{"formula": "zinc-blende AlAs", "xc": "SCAN+rVV10", "cell volume per atom [Å3/atom]": 22.7, "measured": "volume 22.67 Å³/atom (diffraction)"}